According to r²SCAN, the (3 0 -2) surface plane of Zr3Sc2Ge4 (P2_1/c) has a work function of 3.70 eV. According to r2SCAN+U, V3TiO9 (Cc) has a formation energy of -2.53 eV per atom. According to r2SCAN+rVV10, Pb2K2Ge2O7 (P-3) has a volume of 17.2 Å³ per atom. At the band alignment in G0W0 (on r2SCAN's bands) level, the (1 1 0) surface plane of Ta2Zn3O8 (C2/c) shows an electron affinity by G0W0 of 3.04 eV. At the r2SCAN+rVV10 level, Bi2Ba3O (Pbam) shows a bulk modulus of 32 GPa. According to r2SCAN+rVV10, Sn2As2Te5 (P-3m1) has a volume of 29.6 Å³ per atom. According to DD-r2SCANH with spin-orbit coupling, ZnCu2SiTe2Se2 (Fmm2) has a calculated band gap of 0.83 eV. According to r²SCAN, Cu6CaAs2 (P4/mmm) has a formation energy of -0.28 eV per atom. At the the study of adsorption in HSE06 (starting from r2SCAN+rVV10's structures) level, the (01-12) surface plane of NiCN2 (nickel cyanamide) (R-3m) shows an adsorption energy of CO by HSE06 of -0.32 eV. According to a hybrid's calculation of manganese's light (HSE06 ΔSCF on r2SCAN+U's structure, scaled to measurement), Ba2CaTeO6 (Fm-3m) has an energy of Mn²⁺'s emission of 2.352 eV. At the r2SCAN+rVV10 level, Mg12Ba (I4/mmm) shows a density of 2.16 g/cm³, an energy above competing phases of 7 meV/atom, a cohesive energy of 1.89 eV/atom and a states at Fermi level of 0.38 per eV per atom. According to r2SCAN+rVV10, Er2C2Te (C2/m) has a volume of 19.0 Å³ per atom. According to a search for hops corrected in HSE06 (with a learned potential, which alone relaxed some or all structures), Mn2CaF6 (P4_2/mnm) has a migration barrier for F by vacancies in all three directions, by HSE06 of 0.398 eV. At the r²SCAN level, In2PtBa (Cmcm) shows a bulk modulus of 51 GPa. According to HSE, La2MgPdO6 (P21/c) has a volume of 12.2 Å³ per atom. According to r2SCAN+U+rVV10, In2MoO6 (P321) has a volume of 12.1 Å³ per atom. At the GGA-PBEsol level, Hf5Si4 (P4_12_12) shows a formation energy of -0.87 eV per atom. At the HSE level, SrZnO2 (strontium zincate) (P3_121) shows a calculated band gap of 3.85 eV. Measurements on SrZnO2 (Pnma) find a band gap of 3.95 eV (nanostructure, optical absorption edge). According to GGA-PBEsol, Nb5Se8 (C2/m) has a shear modulus of 38 GPa and a Young's modulus of 94 GPa. At the a calculation of the electrons' pair interaction (RPA screening on LDA's bands) level, ZrSc (P-6m2) shows a screened Coulomb repulsion μ of 0.51. At the r²SCAN level, pyrochlore ruthenate Ru2Eu2O7 shows a volume of 12.4 Å³ per atom. According to HSE, G-lanthanum pyrosilicate (P2_1/c) has a calculated band gap of 6.91 eV. According to the study of a defect (r2SCAN+rVV10, against HSE06's band edges), a sodium interstitial defect in trigonal GST147 has a defect's formation energy in mid-gap, under the growth that favours it of 0.90 eV and an interstitial's formation energy in mid-gap, from its element of -0.85 eV. At the GW (G0W0@r2SCAN) level, Ga2GeS (I-42d) (start: r²SCAN) shows a calculated band gap of 1.67 eV.